DFT results

With HSE06 hybrid DFT, we obtain for NaO₂V (P2/c, monoclinic) a largest spin moment on one atom of 1.800 μB. Experiment gives NaO2V (C2/m) an ordered moment of 0.98 μB (powder, for V).

With HSE06@PBE, we obtain for Al₄AsGa₂P₅ (Cm, monoclinic) (+3% biaxial strain in the (001) plane) a calculated band gap of 1.92 eV.

Calculations on rock-salt SrO (Fm-3m) (+2% biaxial strain in the (110) plane) with HSE06 hybrid DFT yield a mean electron mass of 0.51 electron masses. In the lab, unstrained SrO (Fm-3m) shows an electron mass of 0.77 m_e (polaron, Hall mobility).

With BLYP, we obtain for AlAu₂GaSr (I4̄m2, tetragonal) (on the lattice of SrPt2GaAl) a density of states within about 0.2 eV of the Fermi level of 0.480 states/eV per atom.

With vdW-DF-C09, we obtain for Mo4Ru2NiAl9 (P4mm) (remark: doubtful: it includes the strain energy of another functional's geometry) an energy of formation of -0.17 eV per atom.

Calculations on Al₃InN₃Sb (Cm, monoclinic) with r2SCAN meta-GGA yield a lowest optical phonon at the zone centre (negative if imaginary) of 53.91 cm⁻¹.

With r2SCAN+SOC, we obtain for RuSiTi (Pnma, orthorhombic) (-4.5% biaxial strain in the (001) plane) a calculated band gap of 0.00 eV.

With r2SCAN meta-GGA, we obtain for Ca₃Ga₄Si₂ (C2/m, monoclinic) (-1% uniaxial strain along [100]) a lattice constant a of 11.29 Å, a lattice constant b of 4.154 Å, a lattice constant c of 8.444 Å, a density of 3.852 g/cm³, a mean distance to the nearest neighbour of 2.652 Å and a shortest distance from Ga to its first shell of neighbours of 2.392 Å.